Calculated properties

Task: estimate the hybrid DFT (HSE06) result for ordered Sn0.5Ge0.5Se [R3m].
Answer: computed band gap 0.44 eV

Task: estimate the DFT (r2SCAN) result for Au2AgZr6 [Fmmm].
Answer: net magnetic moment 0.00 μB/atom

Q: What does DFT-PBEsol give for Pb3Zr6C4 [P-6m2]?
A: The shear modulus is 74 GPa and the Young's modulus is 184 GPa.

Q: What does hybrid DFT (HSE06) give for V2Zn4O9 [P21]?
A: The volume is 12.2 Å³/atom.
Measurements on it find a volume of 12.17 Å³/atom (diffraction).

Q: What does r2SCAN+rVV10 give for Zn3Hg3Se4S2 [P-4m2]?
A: The computed least direct gap is 0.19 eV.

Q: What does DFT (r2SCAN) give for Cr4C3N [P-6m2]?
A: The formation energy is -0.11 eV/atom.

Q: What does DFT (r2SCAN) give for Mo15PtO47 [P1]?
A: The density is 4.60 g/cm³, the energy above competing phases is 42 meV/atom and the cohesive energy is 5.51 eV/atom.

Q: What does an estimate of Ce³⁺'s light (r2SCAN+U ΔSCF and a learned potential's force constants, scaled to measurement) give for monoclinic Gd2SiO5?
A: The estimated energy of Ce³⁺'s 5d-4f emission is 3.16 eV.